First-principles data

* Be2Hg4TeSe5 (Cm), -4.5% biaxial strain in the (001) plane: PBEsol cell volume per atom 23.5 Å³ per atom
* Ba₂Ca₆La₃Sr (#107): r2SCAN cell volume per atom 46.0 Å³ per atom
* MoW3 (Immm), +2% biaxial strain in the (010) plane: PET-OMat-S (machine-learned potential) cell volume per atom 16.4 Å³ per atom
* BaAu2P4 (I4/mmm): PBEsol cell volume per atom 21.2 Å³ per atom; vs expt.: BaAu2P4 (Fddd): volume 22.54 Å³/atom (293 K, diffraction)
* GaLa₂Ni₂ (#71): PBEsol cell volume per atom 19.7 Å³ per atom
* CsLi₂P (#166): PBEsol cell volume per atom 24.6 Å³ per atom
* beta-GaSe (#194): LDA cell volume per atom 23.6 Å³ per atom; vs expt.: volume 24.13 Å³/atom (diffraction)
* CdZr₄ (#139): SG4 cell volume per atom 21.9 Å³ per atom
* KO₃Ru (#123): PBEsol cell volume per atom 11.5 Å³ per atom
* VTiSiC3 (P3m1), at 1.5 GPa: HSE06 cell volume per atom 11.4 Å³ per atom
* Au₂GaTi₃ (#123): SG4 cell volume per atom 15.9 Å³ per atom
* AlRu (#166): PET-OMAD-S (machine-learned potential) cell volume per atom 13.2 Å³ per atom; vs expt.: AlRu (Pm-3m): volume 13.39 Å³/atom (diffraction)
* GeO₄Zr (#65), biaxially strained by -0.8% in the (010) plane: LDA cell volume per atom 10.8 Å³ per atom; vs expt.: unstrained GeO4Zr (I41/a): volume 10.41 Å³/atom (diffraction)
* AgBa₂Cd₂CuS₅ (#8): HISS cell volume per atom 23.9 Å³ per atom
* ordered In₀.₂Ga₀.₈N (#119): r2SCAN cell volume per atom 12.1 Å³ per atom
* HP-Bi₂O₃, biaxially strained by -1.6% in the (0001) plane: r²SCAN0+SOC cell volume per atom 15.6 Å³ per atom; vs expt.: unstrained Bi2O3 (P-421c): volume 16.91 Å³/atom (diffraction)